Computed values

* Ta (space group Im-3m), at 2 GPa: DFT-PBEsol bulk modulus 216 GPa; vs experiment: Ta (Im-3m) at ambient pressure: bulk modulus 196.3 GPa
* zinc-blende GaSb (space group F-43m): DFT-PBEsol bulk modulus 52 GPa; vs experiment: bulk modulus 56 GPa (polycrystal, 298 K)
* PtCoFe<sub>6</sub> (space group P4/mmm): PET-OMat-S (machine-learned potential) bulk modulus 166 GPa
* VB<sub>2</sub> (space group P6<sub>3</sub>/mmc): MACE-MPA-0 (machine-learned potential) bulk modulus 313 GPa; vs experiment: VB2 (P6/mmm): bulk modulus 262 GPa (high-pressure X-ray diffraction)
* Sn<sub>2</sub>Fe<sub>3</sub>Cr<sub>3</sub> (space group P-6m2): MACE-MPA-0 (machine-learned potential) bulk modulus 109 GPa
* Co<sub>2</sub>Ir (space group C2/c): MACE-MPA-0 (machine-learned potential) bulk modulus 239 GPa
* In2GaAlO4 (space group P312): MACE-MPA-0 (machine-learned potential) bulk modulus 129 GPa
* 1T-TiSe2 (space group P-3m1): optB88-vdW bulk modulus 35 GPa
* cubic TiC: DFT-PBE bulk modulus 254 GPa; vs experiment: bulk modulus 242 GPa (NaCl structure, from elastic constants)
* PtAs2 (space group P-3m1), started as C2/m: rev-vdW-DF2 bulk modulus 86 GPa; vs experiment: PtAs2 (cubic pyrite, Pa-3): bulk modulus 224 GPa (powder, synchrotron X-ray diffraction in diamond anvil cell)
* Al<sub>2</sub>CuTi (space group P4/mmm): SevenNet-0 (machine-learned potential) bulk modulus 121 GPa
* SnBrI (space group P3m1): rev-vdW-DF2 bulk modulus 15 GPa
* NiSe (space group Fm-3m): DFT-PBE bulk modulus 110 GPa
* SnSi<sub>5</sub> (space group P3m1): PET-OMat-S (machine-learned potential) bulk modulus 74 GPa
* RhCo (space group P3m1): MACE-MPA-0 (machine-learned potential) bulk modulus 231 GPa
* RuAs<sub>4</sub> (space group P2<sub>1</sub>/c): DFT-PBE bulk modulus 110 GPa
* rhombohedral graphite (C) (space group R-3m), relaxed from R-3m polymorph 1: optB88-vdW bulk modulus 156 GPa; vs experiment: C (diamond, Fd-3m): bulk modulus 442 GPa (ultrasonic measurement)
* ScFeO<sub>3</sub> (space group R32): DFT-PBEsol bulk modulus 188 GPa
* cubic BP: GFN1-xTB (tight binding) bulk modulus 163 GPa; vs experiment: bulk modulus 165 GPa (cubic)
* MoCrHf<sub>2</sub>N<sub>4</sub> (space group P4mm): PET-OMat-S (machine-learned potential) (remark: not the ground state) bulk modulus 240 GPa
* AlIn<sub>6</sub>Sb<sub>2</sub>As<sub>5</sub> (space group Cm): PET-OMat-S (machine-learned potential) bulk modulus 46 GPa
* Cd2SeTe (space group P3m1): PET-MAD-S 1.6+D3(BJ) (machine-learned potential) bulk modulus 43 GPa
* Lu<sub>2</sub>Sc<sub>6</sub>CN (space group Fm-3m): PET-OMat-S (machine-learned potential) bulk modulus 78 GPa
* Cs<sub>2</sub>Mg<sub>2</sub>SbBi (space group P4mm): PET-OMat-S (machine-learned potential) bulk modulus 15 GPa
* ordered In<sub>0.5</sub>Ga<sub>0.5</sub>Se (space group P4/mmm): DFT-PBEsol bulk modulus 61 GPa
* Ge: LAK bulk modulus 63 GPa; vs experiment: bulk modulus 75 GPa (diamond, single crystal, adiabatic)
* YHF (space group F-43m): DFT-PBE bulk modulus 89 GPa
* moissanite-6H (SiC), initially P63mc: DFT-PBEsol bulk modulus 223 GPa; vs experiment: bulk modulus 215 GPa (6H, single crystal)
* ZrSiO<sub>4</sub> (space group F-43m): MACE-MPA-0 (machine-learned potential) bulk modulus 99 GPa; vs experiment: ZrSiO4 (phase not stated): bulk modulus 228 GPa
* half-Heusler SnAuSc (space group F-43m): PET-MAD-S 1.6 (machine-learned potential) bulk modulus 93 GPa
* Ta2NbC3 (space group P-3m1): MACE-MPA-0 (machine-learned potential) bulk modulus 367 GPa
* ordered In<sub>0.5</sub>Al<sub>0.5</sub>N (space group P-4m2): PET-OMat-S (machine-learned potential) bulk modulus 152 GPa